* α-Zn2V2O7: DFT (r2SCAN) calculated bandgap 2.80 eV
* BaCa5O6 (barium calcium oxide) [C2/m, monoclinic]: hybrid DFT (HSE06) calculated bandgap 4.80 eV
* BaVTeO6 [P-31c, trigonal]: hybrid DFT (HSE06) calculated bandgap 3.17 eV
* Mg2CdSeS2 [Cmc21]: G0W0 with spin-orbit coupling calculated bandgap 4.07 eV
* ordered Cs1.5Na0.5S [Ibam, orthorhombic]: hybrid DFT (HSE06) calculated bandgap 3.08 eV
* Ag2MoCl6 (silver molybdenum chloride) [R-3, rhombohedral]: hybrid DFT (HSE06) calculated bandgap 0.83 eV
* NdBi3O6 (neodymium bismuth oxide) [R3, rhombohedral]: r²SCANh (remark: 4f levels left out) calculated bandgap 3.39 eV
* cubic Li2S: r²SCAN+rVV10 calculated bandgap 3.80 eV
* PtTeI2 [P21/m]: hybrid DFT (HSE06) (remark: without spin-orbit coupling) calculated bandgap 0.14 eV
* CuIn3P2S2 [P-4m2, tetragonal]: DFT (r2SCAN) calculated bandgap 0.29 eV
* Sr3GeN3 [R-3]: G0W0 with spin-orbit coupling calculated bandgap 0.95 eV
* ScMo2O6 (scandium molybdenum oxide) [P4_2/mnm, tetragonal]: DFT (r2SCAN) calculated bandgap 0.00 eV
* BiInTe (bismuth indium telluride) [Pbam, orthorhombic]: G0W0 with spin-orbit coupling calculated bandgap 0.35 eV
* Hg3SbBr2Cl [Pm, monoclinic]: hybrid DFT (HSE06) calculated bandgap 1.16 eV
* Y3O4Cl [Cmcm, orthorhombic]: hybrid DFT (HSE06) calculated bandgap 5.70 eV
* ZnCN2 [R-3m]: hybrid DFT (HSE06) calculated bandgap 3.43 eV; vs measured: ZnCN2 (I-42d): band gap 4.32 eV (indirect gap)